According to PBEsol, Ni₃PtGeSi₃ [Pm] has a shortest distance from Ge to its first shell of neighbours of 2.294 Å and a longest distance from Ge to its first shell of neighbours of 2.492 Å.
At the PBE level, Rb3TiF7 [P4/mbm] (+0.5% biaxial strain in the (001) plane) shows a lattice constant a of 8.339 Å, a lattice constant c of 6.019 Å, a density of 3.470 g/cm³, a mean distance to the nearest neighbour of 2.265 Å, a shortest distance from Rb to its first shell of neighbours of 2.830 Å and a longest distance from Rb to its first shell of neighbours of 3.132 Å. In experiments on unstrained Rb3TiF7 (K3SiF7 type, P4/mbm), a = 8.202, c = 5.979 Å. In experiments on unstrained Rb3TiF7 (phase not stated), the density is 3.63 g/cm³.
At the r2SCAN+rVV10 level, WTaTe₄ [P-6m2] (remark: doubtful: it includes the strain energy of another functional's geometry) shows an energy of formation of -0.22 eV per atom.
According to HSEsol, CsGeI₂Br [Pmmm] (P = 0.5 GPa) has a calculated band gap of 2.05 eV.
According to PBE, Cu2Sc3GaO8 [R-3m] (-3% biaxial strain in the (11-20) plane) has a lattice constant c of 14.33 Å, a density of 4.755 g/cm³, a mean distance to the nearest neighbour of 2.019 Å, a shortest distance from Cu to its first shell of neighbours of 1.954 Å, a longest distance from Cu to its first shell of neighbours of 2.043 Å and a strain normal to the (11-20) plane of 3.147 %.
According to GFN1-xTB (tight binding), zinc-blende InAs [F-43m] (-2.4% biaxial strain in the (001) plane) has a volume of 27.7 Å³ per atom. When unstrained InAs (F-43m) is measured, the volume is 27.79 Å³/atom (diffraction).
At the r2SCAN level, BeGeCTe [I2₁2₁2₁] (-0.8% axial strain in the [100] direction) shows a lattice constant a of 4.916 Å, a lattice constant b of 5.030 Å, a lattice constant c of 10.88 Å, a density of 5.463 g/cm³, a mean distance to the nearest neighbour of 2.088 Å and a shortest distance from Te to its first shell of neighbours of 2.538 Å.
At the PBE level, NbAlO₄ [P-4m2] shows a volume of 10.1 Å³ per atom.